Simulation summary

DFT (r2SCAN) gives Co2FeSi (Pm-3m) a near-Fermi-level density of states (DOS, window half-width ≈ 0.4 eV) of 0.392 states/eV per atom, a DOS spin polarization near EF of -30.06 % and a max. atomic spin moment ms of 3.174 μB. When Co2FeSi (L2_1 full Heusler, Fm-3m) is measured, the ordered moment is 2.6 μB (for Fe, 300 K, XMCD at L2).

DFT (r2SCAN) predicts that Mg substituting for Zn (next to 4 Ir and 6 Zn) in SrIr5Zn7 (C2) (1 in 14) has a near-Fermi-level density of states (DOS, window half-width ≈ 0.4 eV) of 0.528 states/eV per atom.

DFT (PBEsol) gives Ti substituting for W in Nb3WMo4 (P4/mmm) (1 in 4) a near-Fermi-level density of states (DOS, window half-width ≈ 0.4 eV) of 0.636 states/eV per atom.

r2SCAN+SOC predicts that Au replacing Pd (3-fold site) in Sr2Pd4As3 (I-4m2) (1 in 20) has a near-Fermi-level density of states (DOS, window half-width ≈ 0.4 eV) of 0.375 states/eV per atom.

DFT (PBEsol) gives Sc replacing Hf in HfZrCr4 (F-43m) (1 in 4) a near-Fermi-level density of states (DOS, window half-width ≈ 0.4 eV) of 0.857 states/eV per atom.

DFT (r2SCAN) gives Co2Pt5Ni3 (C2/m) a near-Fermi-level density of states (DOS, window half-width ≈ 0.4 eV) of 0.890 states/eV per atom, a DOS spin polarization near EF of -58.64 % and a max. atomic spin moment ms of 2.164 μB.

DFT-LDA predicts that Ir replacing Co in SrCo2PAs (I4mm) (1 in 10) has a near-Fermi-level density of states (DOS, window half-width ≈ 0.4 eV) of 0.755 states/eV per atom, a DOS spin polarization near EF of 5.77 %, a net spin magnetic moment per cell of 1.946 μB and a max. atomic spin moment ms of 0.274 μB.

hybrid DFT (HSE06) gives Pt replacing Ni in Zr4NiP (P4/mcc) (25% Pt) a near-Fermi-level density of states (DOS, window half-width ≈ 0.4 eV) of 0.643 states/eV per atom.

DFT (PBEsol) gives Pt substituting for Au (next to 12 Pd) in Pd8Au3 (C2/m) (1 in 9) a near-Fermi-level density of states (DOS, window half-width ≈ 0.4 eV) of 1.455 states/eV per atom.

vdW-DF2 gives neutral Te on the Ti site in ZrTiSe3Te (P3m1) (54-atom cell) a near-Fermi-level density of states (DOS, window half-width ≈ 0.4 eV) of 0.304 states/eV per atom.

hybrid DFT (HSE06) gives Zr2InAl (I-4m2) a near-Fermi-level density of states (DOS, window half-width ≈ 0.4 eV) of 0.386 states/eV per atom.

optB88-vdW gives a neutral interstitial C atom in TiCrIr6 (P-6m2) (24-atom cell) a near-Fermi-level density of states (DOS, window half-width ≈ 0.4 eV) of 0.646 states/eV per atom.

SOGGA11 predicts that Pt substituting for Ge in MnGaGe (P4/nmm) (1 in 8) has a near-Fermi-level density of states (DOS, window half-width ≈ 0.4 eV) of 0.542 states/eV per atom, a DOS spin polarization near EF of -25.37 %, a net spin magnetic moment per cell of 14.45 μB and a max. atomic spin moment ms of 1.921 μB.

DFT (PBEsol) predicts that MgY3O (C2/m) has a near-Fermi-level density of states (DOS, window half-width ≈ 0.4 eV) of 0.738 states/eV per atom.

BEEF-vdW gives In replacing Sn in Fe2CoSn (F-43m) (1 in 8) a near-Fermi-level density of states (DOS, window half-width ≈ 0.4 eV) of 0.776 states/eV per atom, a DOS spin polarization near EF of -36.46 %, a net spin magnetic moment per cell of 44.68 μB and a max. atomic spin moment ms of 2.723 μB.

DFT (r2SCAN) gives neutral Au on the Ga site (next to 4 Au and 6 Cu) in Au3Cu7Ga4 (P-1) (28-atom cell) a near-Fermi-level density of states (DOS, window half-width ≈ 0.4 eV) of 0.283 states/eV per atom.

DFT (r2SCAN) predicts that Sc10Ag8SnSi (I4/mmm) has a near-Fermi-level density of states (DOS, window half-width ≈ 0.4 eV) of 0.881 states/eV per atom and a Sc5Ag4Si–Sc5Ag4Sn mixing energy (P4/mmm endmembers as reference) of 11.74 meV atom⁻¹.

MS1 gives Os replacing Ru in skutterudite BaRu4Sb12 (1 in 8) a near-Fermi-level density of states (DOS, window half-width ≈ 0.4 eV) of 0.621 states/eV per atom.

HISS gives Y substituting for Ba in Ba6IrPt2 (R-3) (1 in 24) a near-Fermi-level density of states (DOS, window half-width ≈ 0.4 eV) of 0.553 states/eV per atom.

DFT (PBEsol) gives Cr replacing Mn (5-fold site) in Mn4N3 (I4/mmm) (1 in 20) a near-Fermi-level density of states (DOS, window half-width ≈ 0.4 eV) of 0.626 states/eV per atom, a DOS spin polarization near EF of 18.53 %, a net spin magnetic moment per cell of 2.784 μB and a max. atomic spin moment ms of 2.506 μB.

hybrid DFT (HSE06) predicts that Sn replacing Ru in B2 RuAl (Pm-3m) (1 in 16) has a near-Fermi-level density of states (DOS, window half-width ≈ 0.4 eV) of 0.434 states/eV per atom.

hybrid DFT (HSE06) predicts that Si replacing Ga in Sr5Ga2Al3Sn (P-6m2) (1 in 6) has a near-Fermi-level density of states (DOS, window half-width ≈ 0.4 eV) of 0.265 states/eV per atom.

DFT (PBEsol) gives AlB2-type ZrB2 (P6/mmm) a near-Fermi-level density of states (DOS, window half-width ≈ 0.4 eV) of 0.104 states/eV per atom.

DFT (r2SCAN) predicts that a neutral Y self-interstitial in SrCa2YPt (P4/mmm) (30-atom cell) (remark: doubtful: the cell, or its vacuum, may be too small for this result) has a near-Fermi-level density of states (DOS, window half-width ≈ 0.4 eV) of 0.972 states/eV per atom.